cristobalite-like germanium(IV) selenide in #122 (-0.8% uniaxial strain along [100]) was studied in DFT-LDA, where its average electron effective mass equals 0.53 m₀.
Within DFT (PBEsol), Zn3InAlO6 in R3m is found to have an average electron effective mass of 0.23 m₀.
Within DFT (PBEsol), Sc2O2S in P63/mmc (+1.5% uniaxial strain along [1-100], other dimensions held) is found to have an average electron effective mass of 0.79 m₀.
GeSiC2 in P63mc (on the lattice of TiSiC2) was studied in DFT (PBEsol), where its average electron effective mass equals 0.33 m₀.
NaNbN2 in #166 (+2% biaxial strain in the (0001) plane) was studied in r2SCAN meta-GGA, where its average electron effective mass equals 0.70 m₀.
Within DFT-LDA, ZnTiBr6 in #148 (remark: doubtful) is found to have an average electron effective mass of 1.37 m₀.
NiWO4 in P2/c (+0.75% biaxial strain in the (001) plane) was studied in r2SCAN meta-GGA, where its average electron effective mass equals 1.06 m₀.
Zn2Sn2P3As in #5 (-1% biaxial strain in the (010) plane) was studied in PBEsol+U, where its average electron effective mass equals 0.07 m₀.
Within DFT (PBE), Ag2PbSnSe4 in #82 (+3.38% shear strain between [110] and [001]) (remark: doubtful) is found to have an average electron effective mass of 0.41 m₀.
NaSb in #14 (-2.4% biaxial strain in the (100) plane, other dimensions held) was studied in r2SCAN meta-GGA, where its average electron effective mass equals 0.29 m₀.
B6N5P in R32 (at 2 GPa) was studied in rev-vdW-DF2, where its average electron effective mass equals 0.72 m₀.
Within DFT (PBEsol), Sn3TeSe3S2 in #146 is found to have an average electron effective mass of 0.28 m₀.
arsenic(III) telluride in #12 (+1.6% uniaxial strain along [100]) was studied in PBE+D3(BJ) (remark: doubtful: the gap is so narrow that the bands may be inverted), where its average electron effective mass equals 0.16 m₀. In experiments on unstrained As2Te3 (C2/m), the electron mass is 0.36 m_e (300 K).
Within DFT (PBEsol), cubic SrTiO3 in Pm-3m (at 3 GPa) is found to have an average electron effective mass of 0.53 m₀. Measurements on SrTiO3 (Pm-3m) find an electron mass of 1.5 mₑ (a cyclotron mass, at a low temperature, by quantum oscillations, on electron-doped single crystals).
ScInO3 in #155 (-1% biaxial strain in the (0001) plane) was studied in r2SCAN meta-GGA, where its average electron effective mass equals 0.37 m₀.
Cd2ZnCl6 in #164 (+4.5% uniaxial strain along [11-20]) was studied in GLLB-SC, where its average electron effective mass equals 0.43 m₀.
Within PBEsol+D3(BJ), kyawthuite (bismuth antimonate) (+3.6% shear strain between [010] and [001]) is found to have an average electron effective mass of 0.72 m₀.
TiVP4O14 in #1 (-2% biaxial strain in the (001) plane) was studied in DFT (PBE) (remark: doubtful: the gap is so narrow that the bands may be inverted), where its average electron effective mass equals 5.96 m₀.
Within DFT (PBE), SnSi3O8 in #25 (-2% uniaxial strain along [001]) is found to have an average electron effective mass of 0.35 m₀.
Si3Ge3N8 in #6 (+2.4% biaxial strain in the (001) plane) was studied in DFT (PBE), where its average electron effective mass equals 0.35 m₀.
yttrium trifluoride in #225 was studied in DFT-LDA, where its average electron effective mass equals 0.77 m₀.
Within r2SCAN meta-GGA, BaSrHf2O6 in #25 is found to have an average electron effective mass of 0.49 m₀.
TiSnO4 in #30 (-0.8% uniaxial strain along [010]) was studied in DFT (PBE), where its average electron effective mass equals 1.10 m₀.
gallium orthoniobate in #26 (+2.25% shear strain between [100] and [010]) was studied in DFT (PBEsol) (remark: doubtful), where its average electron effective mass equals 2.38 m₀.
Within r2SCAN meta-GGA, InAl2PAs2 in I-4m2 (remark: doubtful) is found to have an average electron effective mass of 0.16 m₀.
KLaHfO4 in #129 was studied in r2SCAN meta-GGA, where its average electron effective mass equals 1.11 m₀.
indium gallium zinc oxide in #160 (-1.5% biaxial strain in the (0001) plane) was studied in r2SCAN meta-GGA, where its average electron effective mass equals 0.23 m₀. As measured, unstrained InGaZnO4 (amorphous) has an electron mass of 0.34 m_e.
GeSi6 in #160 (+2% biaxial strain in the (0001) plane) was studied in DFT (PBEsol) (remark: doubtful: a label or description may not fit the structure that was computed), where its average electron effective mass equals 0.29 m₀.
Cd2SSe in Cm was studied in r2SCAN meta-GGA, where its average electron effective mass equals 0.12 m₀.
GaAl6P7 in Cm (-3% biaxial strain in the (010) plane, other dimensions held) was studied in DFT (PBEsol), where its average electron effective mass equals 0.32 m₀.
Within WC, Na5Cl4I in P4/mmm is found to have an average electron effective mass of 0.37 m₀.
GaY2N3 in P3m1 was studied in DFT (PBEsol), where its average electron effective mass equals 0.20 m₀.